DFT results

compound	space group	case	theory	remark	formation energy [eV atom⁻¹]	experiment
Zr3Fe2Rh	P4/mmm	-	DFT-HSE06	doubtful: it includes the strain energy of another functional's geometry	-0.32	-
Pd4Bi4Te3Se	R3, #146	-	DFT-PBEsol	-	-0.36	-
MgHgZn4Te6	P3m1	-	DFT (LDA)	-	-0.41	-
alpha-HGaO2	Pnma	-	DFT-HSE06	-	-1.63	formation enthalpy -705.1 kJ/mol, or -1.827 eV/atom (powder, from solubility measurements and heat-capacity entropy)
Ti6W3Co2Ni	Cmmm, #65	-	vdW-DF2	doubtful: a missing or small moment may come from starting with too little spin, or none	-0.22	-
ZrTi2Nb3Ni9	P1	-	DFT-PBEsol	-	-0.24	-
Fe6Co4PdNi	P4mm, #99	-	DFT-HSE06	doubtful: the cell isn't fully relaxed	-0.36	-
BaI2O6	C2/c	-	DFT-HSE06	-	-1.03	formation enthalpy -1048 kJ/mol (monoclinic)
Al4Se5S	Cm	-	DFT-r2SCAN	-	-1.04	-
Cu2VSe4	P-42m, #111	-	MS0	doubtful: it includes the strain energy of another functional's geometry	-0.37	-
Cs2LiSb	Cmcm, #63	-	PET-MAD-S 1.6 (machine-learned potential)	-	-0.60	-
Y3AuZn2Al2Ga	Amm2	-	DFT (LDA)	doubtful: it includes the strain energy of another functional's geometry	-0.64	-
LaYNi7	R3m	-	MACE-MPA-0 (machine-learned potential)	-	-0.34	-
TiSe2 (titanium diselenide)	R-3m, #166	-	N12	doubtful: it includes the strain energy of another functional's geometry	-1.04	-
AsS2	P2_1, #4	-	DFT-r2SCAN	doubtful: it includes the strain energy of another functional's geometry	-0.14	-
WSSe	Pmma, #51	two-dimensional crystal, 1 layer	PET-OMat-S (machine-learned potential)	doubtful: it includes the strain energy of another functional's geometry	-0.69	-